compound  space group  experiment  functional  result
alpha-SnS  -  formation enthalpy = -100 kJ/mol (298 K)  DFT-r2SCAN  formation energy per atom -0.5 eV per atom
rock-salt AgBr  -  a = 5.77 Å (sodium chloride structure, 298 K)  r²SCAN-L  lattice parameter a 5.817 angstrom
C15 HfZn2  Fd-3m  volume = 16.34 Å³/atom (diffraction)  DFT-PBEsol  volume 16 Å³ per atom
rock-salt EuO  -  Debye temperature = 350 K (single crystal, from elastic constants, from ultrasonic elastic constants at 78 K)  r²SCAN+rVV10  P-wave velocity 4.77 km s⁻¹; shear-wave speed 2.77 km s⁻¹; Debye temperature 362 K